When monoclinic hafnium zirconium nitride Hf3ZrN2 [#9] is calculated with PBE, the average volume per atom is 15.6 Å³/atom.
When monoclinic titanium chloride TiCl4 [#13] (-0.8% biaxial strain in the (001) plane) is calculated with PET-MAD-S 1.6+D3(BJ) (machine-learned potential), the average volume per atom is 24.5 Å³/atom. In the lab, unstrained TiCl4 (P21/c) shows a volume of 29.62 Å³/atom (150 K, diffraction).